Simulation summary

ZrIr$_2$Si (space group Cmcm), (010) biaxial strain, ε = -2.25%
functional: PBEsol
theoretical VBM–CBM gap: 0.0 eV

nevskite (BiSe) (space group P-3m1), +4.5% shear strain between [11-20] and [0001]
functional: LDA
theoretical VBM–CBM gap: 0.0 eV

PdAg3 (space group P63/mmc)
functional: HSE06
theoretical VBM–CBM gap: 0.0 eV

Si$_2$HCl$_5$ (space group P2$_1$/c)
functional: LDA
theoretical VBM–CBM gap: 4.5 eV

Bi$_3$S$_3$O$_2$ (space group I4/mmm), 1 GPa
functional: HSE06+D3
theoretical VBM–CBM gap: 0.7 eV

Nb$_3$Ru$_4$In (space group R$\bar{3}$m), (0001) biaxial strain, ε = +0.75%
functional: HSE06
theoretical VBM–CBM gap: 0.0 eV

Al$_2$SbAs (space group R$\bar{3}$m)
functional: r²SCAN
theoretical VBM–CBM gap: 0.3 eV

Sr$_2$IrPt (space group R3m)
functional: HSE06
theoretical VBM–CBM gap: 0.0 eV

K$_3$Au$_2$Br$_5$ (space group I4/mmm)
functional: HSEsol
theoretical VBM–CBM gap: 1.0 eV

CsRbH$_2$Cl$_4$ (space group I422), 1.5 GPa
functional: LDA
theoretical VBM–CBM gap: 5.2 eV

In$_5$GaSb$_5$As (space group P3m1), (0001) biaxial strain, ε = +1.5%
functional: HSE12
theoretical VBM–CBM gap: 0.2 eV

InVO$_4$-V, (100) biaxial strain, ε = -1%
functional: PBE0
theoretical VBM–CBM gap: 3.8 eV

chalcopyrite ZnSiAs2 (space group I-42d), +1.2% uniaxial strain along [001]
functional: N12
theoretical VBM–CBM gap: 1.1 eV
lab value: unstrained ZnSiAs2 (I-42d): band gap 1.7 eV

AuSbS$_2$ (space group Pnma), 3 GPa
functional: M08-HX
theoretical VBM–CBM gap: 3.8 eV

Ba$_4$Al$_6$O$_{12}$Te (space group I$\bar{4}$3m)
functional: DD-r²SCANH
theoretical VBM–CBM gap: 4.9 eV

CO$_2$ (space group P4$_2$/mnm)
functional: HSE06+D3
theoretical VBM–CBM gap: 8.3 eV

CsSe$_3$ (space group P$\bar{1}$)
functional: r²SCANh
theoretical VBM–CBM gap: 1.5 eV

CuInGa4Se8 (space group P-42m)
functional: TASK
theoretical VBM–CBM gap: 1.2 eV

NaAu$_3$ZrTe$_4$ (space group P$\bar{4}$2m), (100) biaxial strain, ε = -1.2%
functional: HSE06
theoretical VBM–CBM gap: 1.4 eV

Pd$_3$Ag$_2$Pb (space group Cmmm)
functional: revTPSS
theoretical VBM–CBM gap: 0.0 eV

Sr$_2$IrRhZn$_4$ (space group Amm2), shear strain of +2.25% between the [001] and [100] directions
functional: r²SCAN+SOC
theoretical VBM–CBM gap: 0.0 eV

RbPbRhF$_6$ (space group F$\bar{4}$3m), 6 GPa
functional: HSEsol
theoretical VBM–CBM gap: 4.2 eV

C$_{20}$H$_8$S$_2$ (space group P2$_1$/c), 1.5 GPa
functional: HSE06+D3(BJ)
theoretical VBM–CBM gap: 2.4 eV

AlSBr (space group P2$_1$/m)
functional: evGW0@PBEsol
theoretical VBM–CBM gap: 5.6 eV

MnCuZn6 (space group P4/mmm), +3% biaxial strain in the (001) plane, other dimensions held
functional: r²SCAN
theoretical VBM–CBM gap: 0.0 eV

HI$_3$ (space group P2$_1$/m), 4.5 GPa
functional: HSE06+D3
theoretical VBM–CBM gap: 1.0 eV

BaIn6Al2 (space group P4/mmm)
functional: HSE06
theoretical VBM–CBM gap: 0.0 eV

SnSb2Te4 (space group R-3m), +1.5% uniaxial strain along [1-100], other dimensions held
functional: evGW0@r²SCAN
theoretical VBM–CBM gap: 0.4 eV

Pb$_2$AlGaSn$_2$H$_2$ (space group P3m1)
functional: HSE06
theoretical VBM–CBM gap: 0.0 eV

GeSb$_2$S$_4$ (space group R3m), (0001) biaxial strain, ε = -1.6%
functional: PBEsol0
theoretical VBM–CBM gap: 0.6 eV

CeAgCd (space group P$\bar{6}$2m), lattice parameters set to CeCuCd values
functional: HSE12s
theoretical VBM–CBM gap: 0.0 eV

SnSe (space group P4/nmm)
functional: HSEsol
theoretical VBM–CBM gap: 0.4 eV
lab value: SnSe (Pnma): band gap 0.9 eV (approximate)